{"compound": "MnCo2Pt2", "space_group": "C2/m", "method": "r2SCAN", "ΔE_f [eV atom⁻¹]": -0.23}
{"compound": "KNbS2", "space_group": "P6_3/mmc", "method": "PBE", "crystal density [g/cm3]": 3.99, "formation energy ΔE_cp relative to the most competing phases [meV per atom]": 9, "cohesive energy of the solid [eV atom⁻¹]": 4.70}
{"compound": "Ni3B", "space_group": "Pnma", "method": "r2SCAN", "modulus of rigidity [GPa]": 89, "elastic modulus (E) [GPa]": 240}
{"compound": "BiSbTeSe2", "space_group": "R3m", "method": "HSE06", "theoretical bandgap [eV]": 1.04, "experimental value": "BiSbTeSe2 (alloy, R-3m): band gap 0.26 eV (5 K, onset of infrared transmittance)"}
{"compound": "Tl3NbS4", "space_group": "I-43m", "method": "r²SCAN+rVV10", "crystal density [g/cm3]": 6.22, "formation energy ΔE_cp relative to the most competing phases [meV per atom]": -38, "cohesive energy of the solid [eV atom⁻¹]": 4.04}
{"compound": "delafossite CuTaN2", "method": "HSE06", "net spin moment [μ_B/atom]": 0.00}
{"compound": "Cs2RbBiF6", "space_group": "Fm-3m", "method": "r2SCAN", "bulk modulus B [GPa]": 29}
{"compound": "Ta2B", "space_group": "I4/mcm", "method": "PBE", "modulus of rigidity [GPa]": 178, "elastic modulus (E) [GPa]": 432}
{"compound": "NiMnTeO6", "space_group": "P312", "method": "r²SCAN+U", "ΔE_f [eV atom⁻¹]": -1.32}
{"compound": "CuScSe2", "space_group": "P3m1", "method": "PBE", "ΔE_f [eV atom⁻¹]": -1.10}
{"compound": "Cs3PO3S", "space_group": "P2_1/m", "method": "G0W0@r²SCAN", "theoretical difference between the direct and fundamental G0W0 band gaps without excitonic effects [eV]": 0.09}
{"compound": "SnBrCl", "space_group": "Pnma", "method": "PBE", "volume [Å3/atom]": 36.9}
{"compound": "NiCl2", "space_group": "P6_3mc", "method": "r²SCAN+U", "volume [Å3/atom]": 21.2, "experimental value": "NiCl2 (R-3m): volume 20.31 Å³/atom (diffraction)"}
{"compound": "LaTeBr", "space_group": "P4/nmm", "method": "r2SCAN", "ε_∞ (r2SCAN)": 7.77}
{"compound": "Ta3ReNi2Si3", "space_group": "Amm2", "method": "r2SCAN", "crystal density [g/cm3]": 12.33, "cohesive energy of the solid [eV atom⁻¹]": 6.65, "density of states at the Fermi energy [per eV per atom]": 0.553}
{"compound": "La2Ni5Os2B6", "space_group": "C2/m", "method": "PBE", "theoretical bandgap [eV]": 0.00}
{"compound": "double perovskite Cs2NaLuBr6", "method": "DD-RSH-CAM with spin-orbit coupling", "theoretical bandgap [eV]": 7.30}
{"compound": "AgCuB2S4", "space_group": "R3", "method": "HSEsol", "net spin moment [μ_B/atom]": 0.00}
{"compound": "SbO2F", "space_group": "Pnma", "method": "r2SCAN", "volume [Å3/atom]": 12.8}
{"compound": "Cs2AgI3", "space_group": "Pnma", "method": "HSEsol", "ΔE_f [eV atom⁻¹]": -1.27}
{"compound": "KMgBr3", "space_group": "Pnma", "method": "r2SCAN", "ΔE_f [eV atom⁻¹]": -1.84}
{"compound": "Au12S5Br2", "space_group": "I-42m", "method": "r²SCAN+rVV10", "volume [Å3/atom]": 24.3}
{"compound": "CdFeF4", "space_group": "C2/c", "method": "r²SCAN+U", "theoretical bandgap [eV]": 1.38}
{"compound": "Ca3Lu2C7", "space_group": "I4/mmm", "method": "r2SCAN", "ΔE_f [eV atom⁻¹]": -0.21}
{"compound": "SrZnSbF", "space_group": "P4/nmm", "method": "r2SCAN", "ΔE_f [eV atom⁻¹]": -1.98}
{"compound": "YCo2B6", "space_group": "Cmmm", "method": "PBE", "maximum atomic magnetic moment μ_max [μB]": 0.23, "magnetisation μ_0M [T]": 0.07, "spin polarization ratio at the Fermi energy (absolute value) [%]": 15, "energy gain of the FM state over the most stable alternative spin configuration [meV per magnetic atom]": 0.8}
{"compound": "KCu3S2", "space_group": "C2/m", "method": "r²SCAN+rVV10", "ΔE_f [eV atom⁻¹]": -0.57}
{"compound": "KNi4Al2As2", "space_group": "I4/mmm", "method": "r2SCAN", "net spin moment [μ_B/atom]": 0.00}
{"compound": "Mn6Ru2Au", "space_group": "I4/mmm", "method": "r2SCAN", "volume [Å3/atom]": 14.4}
{"compound": "CsBiS2", "space_group": "R-3m", "method": "r²SCAN+rVV10", "negative of the reaction energy for O2 uptake [eV per molecule]": 4.90, "O2 mass uptake (step 1) [%]": 3.9}
{"compound": "rutile-type VF2", "method": "r2SCAN", "crystal density [g/cm3]": 3.98, "formation energy ΔE_cp relative to the most competing phases [meV per atom]": -114, "cohesive energy of the solid [eV atom⁻¹]": 5.19, "experimental value": "density 3960 kg/m³ (tetragonal)"}
{"compound": "NbMnP", "space_group": "Pnma", "method": "PBE", "bulk modulus B [GPa]": 214}